Calculations on PbSnSSe [P2/m] (-1.5% uniaxial strain along [100]) with optB88-vdW yield a calculated band gap E$_{g}$ of 0.00 eV.
Calculations on rhombohedral Ba$_{3}$Lu$_{4}$O$_{9}$ (barium lutetium oxide) [R3, #146] with DFT (PBEsol) yield a mean atomic volume of 15.9 Å^3/atom. In the lab, it shows a volume of 16.24 Å³/atom (diffraction).
Calculations on cubic intermetallic LiTaIrAl [F$\bar{4}$3m, #216] (under biaxial strain of +3% in the (001) plane) with DFT (PBEsol) (remark: without LO-TO splitting) yield a highest-frequency Γ mode without LO–TO splitting of 451 1/cm.
Calculations on cubic intermetallic Ni$_{3}$In [Pm$\bar{3}$m, #221] (+2% axial strain along [110] at fixed cross-section) with PBEsol+DMFT yield a calculated band gap E$_{g}$ of 0.00 eV. Experimentally, unstrained Ni3In (P63/mmc) has a band gap of 0 eV (a metal, no gap).
Calculations on trigonal SnVS$_{2}$Se$_{2}$ [P$\bar{3}$m1, #164] (lattice parameters set to NbSnS$_{2}$Se$_{2}$ values) with r2SCAN+rVV10 yield a DOS near E$_{F}$ (about ±0.2 eV) of 0.290 states/eV per atom, a DOS spin polarization near E$_{F}$ of 86.34 % and a highest spin magnetic moment among all atomic sites of 1.401 Bohr magnetons.
With PET-OMAD-S (machine-learned potential), we obtain for trigonal Ga$_{3}$P$_{2}$As [P3m1, #156] a mean atomic volume of 20.9 Å^3/atom.
With r2SCAN+D3(BJ), we obtain for trigonal SiP [P$\bar{3}$m1, #164] (+2% (0001) biaxial strain, out-of-plane dimension fixed) an avg. NN distance r$_{NN}$ of 2.281 Å, a shortest P–X distance (X in the first shell) of 2.281 Å and a first-shell P bond distance (max.) of 2.281 Å.
Calculations on tetragonal ZrNiGe$_{2}$ (zirconium nickel germanide) [P4/nmm, #129] with MACE-MPA-0 (machine-learned potential) yield a mean atomic volume of 16.4 Å^3/atom.